compound; space group; system; theory; volume [Å³ per atom]; observed
Al6 O12 Sr1 Zr1; C2; -; rigid-ion Morse (force field); 11.3; -
B2 RuAl; Pm-3m; +2.4% uniaxial strain along [110]; BLYP; 14.2; unstrained RuAl (Pm-3m): volume = 13.39 Å³/atom (diffraction)
Ba2FeNbO6; P4/mmm; -1.6% biaxial strain in the (110) plane; CHGNet 0.3.0 (machine-learned potential); 13.7; -
WMoS4; Pmma; at 2 GPa; PBE+D3(BJ); 16.8; -
L12 NbRh3; -; -; CHGNet 0.3.0 (machine-learned potential); 14.9; volume = 14.34 Å³/atom (diffraction)
ordered Ge0.25Si0.75O2; Immm; +2.25% biaxial strain in the (001) plane; GGA-PBEsol; 8.6; -
Cd1 In2 O6 Si1; P4/mmm; at 4 GPa; GGA-PBE; 11.9; -
ordered Ba0.5Sr0.5HfS3; P-6m2; -; MACE-MPA-0 (machine-learned potential); 25.6; -